{"formula": "TiWV2O8", "sg": "P2, monoclinic", "case": "2/2 superlattice", "xc": "DFT (r2SCAN)", "mean atomic volume [Å³/atom]": 11}
{"formula": "ordered Al0.5Ga0.5N", "sg": "P-4m2, tetragonal", "case": "3/3 superlattice", "xc": "PET-OMAD-S (machine-learned potential)", "mean atomic volume [Å³/atom]": 11}
{"formula": "Sr2SeSO6", "sg": "Pm, monoclinic", "case": "1/1 superlattice", "xc": "MACE-MPA-0 (machine-learned potential)", "mean atomic volume [Å³/atom]": 16}
{"formula": "Sr2ZnMoO6", "sg": "Fm-3m, cubic", "xc": "DFT (LDA)", "mean atomic volume [Å³/atom]": 12, "expt.": "Sr2ZnMoO6 (I4/m): volume = 12.46 Å³/atom (diffraction)"}